First-principles data

rhombohedral GeC in #166 was studied in DFT-PBEsol, where its lattice constant a equals 3.221 Å, its lattice constant c equals 16.37 Å, its density equals 5.734 g/cm³, its mean distance to the nearest neighbour equals 1.778 Å, its shortest distance from Ge to its first shell of neighbours equals 1.995 Å and its longest distance from Ge to its first shell of neighbours equals 1.995 Å. B1 RbCl was studied in DFT-PBE, where its longitudinal speed of sound in a polycrystal equals 3.025 km/s, its transverse speed of sound in a polycrystal equals 1.694 km/s and its elastic Debye temperature equals 167.7 K. Experiment gives it a longitudinal speed of sound of 3.077 km/s (isotropic speed), a transverse speed of sound of 1.658 km/s (isotropic speed) and a Debye temperature of 166.6 K (rock salt, 300 K, from elastic constants, Hill average of single-crystal elastic constants, ultrasonic pulse). Within DFT-r2SCAN, trigonal ScAlP2 in #156 is found to have a computed band gap of 1.99 eV. rhombohedral BeHgS2 in #160 (uniaxial [0001] strain of +1.2%) was studied in DFT-PBEsol, where its mean transverse strain equals -0.443 %. fluorite-type AuGa2 (uniaxial [001] strain of -2.4%) was studied in DFT-PBEsol, where its density of states within about 0.2 eV of the Fermi level equals 0.304 states/eV per atom, its mean Fermi velocity equals 11.22 10⁵ m/s, its Drude plasma energy (mean over directions) equals 7.638 eV, its Drude plasma energy (in the basal plane) equals 7.740 eV, its Drude plasma energy (along c) equals 7.428 eV and its resistivity times mean free path, ρλ (mean over directions) equals 10.35 10⁻¹⁶ Ω m². RuRhAgCu in F-43m was studied in MACE-MPA-0 (machine-learned potential), where its formation energy equals 0.56 eV per atom. L12 TiPd3 in Pm-3m (on the lattice of TiZn3) was studied in DFT-r2SCAN, where its lowest optical phonon at the zone centre (negative if imaginary) equals 142.5 cm⁻¹. KYS2 in R-3m (-1.5% biaxial strain in the (0001) plane) was studied in DFT-PBEsol, where its volume equals 24.5 Å³ per atom. In experiments on unstrained KYS2 (R-3m), the volume is 25.54 Å³/atom (293 K, diffraction).